Computed values

Fe5GaAl4 [P4/mmm]
functional: r2SCAN
highest magnetic moment on any atom: 2.53 μ_B
μ_0M_s: 0.00 T
absolute spin polarisation at the Fermi level: 0.00 %
E(lowest non-FM order) − E(FM): -119 meV per magnetic atom

BaMgCrF7 [P2_1/c]
functional: r2SCAN+U
remark: the magnetic order is undecided
highest magnetic moment on any atom: 2.37 μ_B
μ_0M_s: 0.27 T
E(lowest non-FM order) − E(FM): 0.0 meV per magnetic atom

Y6C2N [C2/m]
functional: r2SCAN+rVV10
highest magnetic moment on any atom: 0.04 μ_B
μ_0M_s: 0.06 T
absolute spin polarisation at the Fermi level: 5 %

Y2FeC2 [Pnma]
functional: r2SCAN
highest magnetic moment on any atom: 1.91 μ_B
μ_0M_s: 0.10 T
absolute spin polarisation at the Fermi level: 6 %
E(lowest non-FM order) − E(FM): -76 meV per magnetic atom

CuHgMn2O6 [P-1]
functional: r2SCAN+U
remark: the magnetic order is undecided
highest magnetic moment on any atom: 2.64 μ_B
μ_0M_s: 0.54 T
E(lowest non-FM order) − E(FM): -32 meV per magnetic atom

Zr4TaC4 [I4/m]
functional: r2SCAN
highest magnetic moment on any atom: 0.11 μ_B
μ_0M_s: 0.03 T
absolute spin polarisation at the Fermi level: 4 %
E(lowest non-FM order) − E(FM): 4 meV per magnetic atom

Mg30FeNbO32 [P4/mmm]
functional: r2SCAN+U
remark: the magnetic order is undecided
highest magnetic moment on any atom: 3.44 μ_B
μ_0M_s: 0.02 T
E(lowest non-FM order) − E(FM): -3 meV per magnetic atom

CdVO3 [Pnma]
functional: r2SCAN+rVV10
remark: the magnetic order is undecided
highest magnetic moment on any atom: 0.71 μ_B
μ_0M_s: 0.18 T
E(lowest non-FM order) − E(FM): 1 meV per magnetic atom
experimental value: net moment 0.2 μB/atom (roughly, at 2 K, by SQUID magnetometry, on a polycrystal)

Sc3CoC4 [Immm]
functional: r2SCAN+rVV10
highest magnetic moment on any atom: 0.55 μ_B
μ_0M_s: 0.00 T
absolute spin polarisation at the Fermi level: 0.00 %
E(lowest non-FM order) − E(FM): -5 meV per magnetic atom

calcite-type FeBO3
functional: r2SCAN+rVV10
highest magnetic moment on any atom: 3.93 μ_B
μ_0M_s: 0.00 T
E(lowest non-FM order) − E(FM): -170 meV per magnetic atom
experimental value: ordered moment 4.7 μB (for Fe, 77 K), saturation magnetisation 0.0115 T (300 K, weak net magnetisation of antiferromagnet)

Co2FeO4 [Imma]
functional: r2SCAN+U
highest magnetic moment on any atom: 3.98 μ_B
μ_0M_s: 0.33 T
E(lowest non-FM order) − E(FM): -79 meV per magnetic atom
experimental value: Co2FeO4 (spinel, Fd-3m): saturation moment per atom 0.14 μB (0 K)

Ca6In2O [Fm-3m]
functional: r2SCAN
highest magnetic moment on any atom: 0.16 μ_B
μ_0M_s: 0.08 T
absolute spin polarisation at the Fermi level: 53 %

Ti3SnO [Pm-3m]
functional: r2SCAN+rVV10
highest magnetic moment on any atom: 0.62 μ_B
μ_0M_s: 0.52 T
absolute spin polarisation at the Fermi level: 11 %
E(lowest non-FM order) − E(FM): 10 meV per magnetic atom

Li3Mn2Cl8 [P2/c]
functional: r2SCAN+U+rVV10
remark: the magnetic order is undecided
highest magnetic moment on any atom: 4.44 μ_B
μ_0M_s: 0.00 T

Ti2NbO6 [P-31m]
functional: r2SCAN+rVV10
highest magnetic moment on any atom: 0.25 μ_B
μ_0M_s: 0.12 T
absolute spin polarisation at the Fermi level: 90 %
E(lowest non-FM order) − E(FM): 10 meV per magnetic atom

quadruple perovskite YCu3Cr4O12
functional: r2SCAN+U
highest magnetic moment on any atom: 2.21 μ_B
μ_0M_s: 0.00 T
E(lowest non-FM order) − E(FM): -120 meV per magnetic atom

La5Si3O13 [P6_3/m]
functional: r2SCAN0
highest magnetic moment on any atom: 0.15 μ_B
μ_0M_s: 0.00 T
E(lowest non-FM order) − E(FM): -2 meV per magnetic atom

Ba2YCu2CoO7 [Pmmm]
functional: r2SCAN
highest magnetic moment on any atom: 2.01 μ_B
μ_0M_s: 0.00 T
absolute spin polarisation at the Fermi level: 0.00 %
E(lowest non-FM order) − E(FM): -8 meV per magnetic atom

thortveitite-type Cr2P2O7
functional: r2SCAN+U
highest magnetic moment on any atom: 3.12 μ_B
μ_0M_s: 0.00 T
E(lowest non-FM order) − E(FM): -7 meV per magnetic atom

YSc2Zn [Pnma]
functional: r2SCAN
remark: the magnetic order is undecided
highest magnetic moment on any atom: 0.17 μ_B
μ_0M_s: 0.09 T
absolute spin polarisation at the Fermi level: 3 %

NaCu6ScO8 [Pm-3]
functional: r2SCAN+U
highest magnetic moment on any atom: 0.60 μ_B
μ_0M_s: 0.00 T
E(lowest non-FM order) − E(FM): -71 meV per magnetic atom

MnIn2F6 [P-1]
functional: r2SCAN+rVV10
highest magnetic moment on any atom: 4.12 μ_B
μ_0M_s: 0.00 T
E(lowest non-FM order) − E(FM): -2 meV per magnetic atom

RuZn6 [Pm-3]
functional: r2SCAN
highest magnetic moment on any atom: 0.57 μ_B
μ_0M_s: 0.07 T
absolute spin polarisation at the Fermi level: 17 %
E(lowest non-FM order) − E(FM): 12 meV per magnetic atom

Ti5Ni3 [Cmcm]
functional: r2SCAN
remark: the magnetic order is undecided
highest magnetic moment on any atom: 0.40 μ_B
μ_0M_s: 0.00 T
absolute spin polarisation at the Fermi level: 0.00 %
E(lowest non-FM order) − E(FM): -3 meV per magnetic atom